Q: What does DFT (PBEsol) give for HInO2 [Pmn21]?
A: The cell volume per atom is 10 Å^3/atom.
Measurements on it find a volume of 9.80 Å³/atom (diffraction).

Q: What does PBE+D3(BJ) give for silver gold iodide (Ag3AuI4) [P3m1]?
A: The hole effective mass (harmonic mean over directions) is 0.697 m0.

Q: What does r2SCAN+rVV10 give for tin platinum selenide (Sn3PtSe8) [P-3m1]?
A: The cell volume per atom is 25 Å^3/atom.

Task: estimate the DFT (PBE) result for Ti3Co3SiGe2 [P-62m].
Answer: total magnetic moment per atom 0.1 Bohr magnetons per atom